Calculated properties

We ran r2SCAN on Ni₃Te₂ [P2₁/m] (remark: without LO-TO splitting) and found that its highest phonon wavenumber at q = 0 (without LO–TO splitting) is 238 cm⁻¹.

When AgCaGe₂O₆ [C2/c] is calculated with r2SCAN (remark: without LO-TO splitting), the highest phonon wavenumber at q = 0 (without LO–TO splitting) is 857 cm⁻¹.

In the lab, Ba(ClO3)2·H2O (C2/c) shows a highest zone-centre phonon of 3582 cm⁻¹ (90 K, vibrational spectroscopy). When Ba(ClO3)2·H2O [C2/c] is calculated with r2SCAN (remark: without LO-TO splitting), the highest phonon wavenumber at q = 0 (without LO–TO splitting) is 3717 cm⁻¹.

We ran r2SCAN on RuCaO₃ [Cmcm] (remark: without LO-TO splitting) and found that its highest phonon wavenumber at q = 0 (without LO–TO splitting) is 728 cm⁻¹.

We ran r2SCAN on AlNi₂Zr₂Sb [I4̄2d] (remark: without LO-TO splitting) and found that its highest phonon wavenumber at q = 0 (without LO–TO splitting) is 328 cm⁻¹.

We ran r²SCAN+U on V₄Cu₃YO₁₂ [C2/m] (remark: without LO-TO splitting) and found that its highest phonon wavenumber at q = 0 (without LO–TO splitting) is 649 cm⁻¹.

We ran r2SCAN on K3PtHS2O6Cl2 [Cmc21] (remark: has imaginary modes; without LO-TO splitting) and found that its highest phonon wavenumber at q = 0 (without LO–TO splitting) is 1572 cm⁻¹.

When CrBiF₆ [R3̄] is calculated with r²SCAN+U (remark: without LO-TO splitting), the highest phonon wavenumber at q = 0 (without LO–TO splitting) is 576 cm⁻¹.

We ran r²SCAN+rVV10 on BaPTe₃ [P2₁/c] (remark: without LO-TO splitting) and found that its highest phonon wavenumber at q = 0 (without LO–TO splitting) is 400 cm⁻¹.

When MoMgO₄ [Cmcm] is calculated with r2SCAN (remark: without LO-TO splitting), the highest phonon wavenumber at q = 0 (without LO–TO splitting) is 971 cm⁻¹.

When WCrBiO₆ [P4₂nm] is calculated with r²SCAN+U (remark: without LO-TO splitting), the highest phonon wavenumber at q = 0 (without LO–TO splitting) is 820 cm⁻¹.

We ran r2SCAN on AlIrRuHf [F4̄3m] (remark: without LO-TO splitting) and found that its highest phonon wavenumber at q = 0 (without LO–TO splitting) is 283 cm⁻¹.